First-principles data

Compound  Space group  Case  Method  Result  measured
HoAu2  I4/mmm  -  PBEsol  lattice constant a 3.662 Å; lattice constant c 8.888 Å  a = 3.677, c = 8.942 Å (diffraction)
alpha-Ag3VO4  -  geometry optimized with r2SCAN  an optimally tuned hybrid with spin-orbit coupling  calculated electronic band gap 2.89 eV  -